Simulation summary

With PBEsol, we obtain for Al2 Pt1 Rh1 (P4/mmm) a lowest Γ-point phonon frequency excluding acoustic modes (imaginary reported as negative) of 105.0 cm^-1.
Calculations on normal spinel magnesium aluminum oxide with PBEsol (remark: without LO-TO splitting) yield a highest optical phonon frequency at Γ of 746 cm^-1. Experimentally, it has a highest zone-centre phonon of 782 cm⁻¹ (cubic spinel, single crystal, Raman spectroscopy).